compound	space group	case	theory	remark	result	experiment
ordered Mg₀.₈Cd₀.₂S	I4̄m2	-	PET-OMAD-S (machine-learned potential)	-	C44 25.33 GPa; ν (Hill average) 0.363; polycrystalline P-wave velocity 5.454 km s⁻¹; speed of sound (shear waves, polycrystal) 2.532 km s⁻¹; Debye temperature from elastic constants 298.7 K	-
Ti₄WC₅	R3̄m	-	LAK	-	average DOS within approximately ±0.4 eV of the Fermi level 0.217 states/eV per atom	-
ordered MgTe₀.₂₅Se₀.₇₅	P4̄3m	bismuth-on-selenium substitution (Bi_Se), 1 out of 12	GGA-PBEsol	-	unit-cell parameter a 6.102 Å; average of the 4 shortest interatomic distances from the doping site 2.846 Å; relative variation of the volume per atom 1.990 %	-
Pb2SeTe	R-3m	(11-20) surface, 6.8 Å film	GGA-PBE	-	average nearest-neighbor distance 3.072 Å; slab thickness between the outermost nuclei 4.624 Å; minimum nearest-neighbour distance 3.011 Å	-
Si	R-3m	Bi substituting for Si, under +1% of biaxial strain in the (111) plane, 1 in 32	GGA-PBEsol	-	unit-cell parameter a 3.879 Å; lattice constant c 9.448 Å; average of the 4 shortest interatomic distances from the doping site 2.643 Å; relative variation of the volume per atom 0.770 %	-
Nb₂TaC₃	I4/mmm	-	GGA-PBEsol	-	average DOS within approximately ±0.4 eV of the Fermi level 0.327 states/eV per atom	-
Sr₂AsF	P4/mmm	(001) biaxial strain ε∥ = -3%, ordered-cell indexing	GGA-PBEsol	-	unit-cell parameter a 4.848 Å; lattice constant c 4.106 Å	-
ordered Hf₀.₅Ti₀.₅O₂	P4̄2₁m	-	GGA-PBEsol	-	unit-cell parameter a 4.703 Å; lattice constant c 6.149 Å	-
Cu₈Ag₄NiCo₃	P3m1	-	LDA	-	net magnetic moment μ 0.3 μB/atom	-
GaIn₂Sb₃(010) surface	Imm2	13.5-Å-thick slab	r2SCAN+rVV10	-	ionization potential (IP) 4.7 eV	-
Ti2GaAl	Pmmm	(110) surface, 6.9 Å film	GGA-PBE	-	average DOS within approximately ±0.2 eV of the Fermi level 1.171 states/eV per atom	-
InI(010) surface	Cmcm	6.2-Å-thick slab	LDA	-	electron affinity χ 2.9 eV	-
L12 Fe₃Al	-	-	LDA	doubtful: it includes the strain energy of another functional's geometry	ΔEf -0.2 eV/atom	Fe3Al (Fm-3m): formation enthalpy = -78 kJ/mol (assessed experimental data)
MgNSe₃	R3̄	sheet, layer number N = 1	PBE+D3(BJ)	doubtful: the gap is so narrow that the bands may be crossed or inverted	calculated Eg 0.1 eV	-
Ti3CuAl2	P2/m	(001) surface, 6.8 Å film	EAM (force field)	-	surface energy σ 1.1 J/m^2	-
TaSe2	P63/mmc	sheet, 2 layers	optB88-vdW	-	average DOS within approximately ±0.2 eV of the Fermi level 0.818 states/eV per atom	-
ZnCa₂GeSi₂	Pmm2	aluminum-on-zinc substitution (Al_Zn), 1 out of 4	GGA-PBE	-	unit-cell parameter a 4.252 Å; b-axis length 4.333 Å; lattice constant c 7.070 Å; average of the 3 shortest interatomic distances from the doping site 2.418 Å; relative variation of the volume per atom 0.517 %	-
ordered Sc₀.₅Al₀.₅N(112̄0) surface	P6̄m2	3.5-Å-thick slab	GGA-PBE	-	electron affinity χ 2.4 eV	-
VTiSi₄(110) surface	F222	4.0-Å-thick slab	GGA-PBEsol	-	average nearest-neighbor distance 2.483 Å; slab thickness between the outermost nuclei 2.330 Å; minimum nearest-neighbour distance 2.429 Å	-
Ni₂PtSi₃	P4̄m2	-	WC	-	average DOS within approximately ±0.4 eV of the Fermi level 0.431 states/eV per atom	-
In3GaAs4	Cm	(010) surface, 10.6 Å film	GGA-PBEsol	-	ionization potential (IP) 4.9 eV	-
SnS₂	Fd3̄m	-	SevenNet-l3i5 (machine-learned potential)	-	G_VRH 20.19 GPa; polycrystalline Young's modulus (Hill) 51.03 GPa; C11 53.17 GPa; C12 27.51 GPa; C44 27.35 GPa; ν (Hill average) 0.264	-
WAg₄O₄(001) surface	I4/mmm	9.7-Å-thick slab	r²SCAN	-	calculated Eg (direct) 1.687 eV	-
SbGaSe₂Te	C2/m	sheet, layer number N = 1	PBE+D3(BJ)	-	calculated Eg 0.0 eV	-
Bi2Sb4Te9	-	neutral Sb-on-Te antisite (site 3 of 9) in a sheet, 30-atom cell	GGA-PBEsol	doubtful	total spin magnetic moment of the cell 0.000 μ_B; maximum spin magnetic moment on a single atom 0.000 μ_B	-
CoCuSbAs	P3m1	-	GGA-PBE	-	average DOS within approximately ±0.2 eV of the Fermi level 0.666 states/eV per atom; mean carrier speed at the Fermi energy 4.465 10⁵ m/s	-
Hg8SeSTe6	Amm2	-	r2SCAN+D3(BJ)	-	energy relative to the composition-weighted average of Hg₄STe₃ and Hg₄SeTe₃ in their I4̄2m forms 0.608 meV/atom	-
hcp Rh(101̄1) surface	-	12.3-Å-thick slab	optB88-vdW	-	average DOS within approximately ±0.2 eV of the Fermi level 1.707 states/eV per atom	-
Ba2ScTaO6	P4/mmm	neutral H interstitial, 30-atom cell, from the pure elements	LDA	doubtful: it includes the strain energy of another functional's geometry	formation enthalpy 2.6 eV	-
Bi₃SbSeTe₅	P1	germanium-on-antimony substitution (Ge_Sb), 1 out of 4	rVV10	-	substitutional energy 0.4 eV	-
MoWS₂Se₂	Pm	-	PBE+D3(BJ)	-	unit-cell parameter a 5.576 Å; b-axis length 3.219 Å; lattice constant c 6.431 Å; mass per unit volume 7.542 g/cm³; average nearest-neighbor distance 2.445 Å; β (conventional cell) 106.8 degrees	-
CuAgAs₂S₂	Pmn2₁	neutral silver vacancy (V_Ag), relative to the pure elements, supercell of 24 atoms	SevenNet-0 (machine-learned potential)	-	formation enthalpy 0.4 eV	-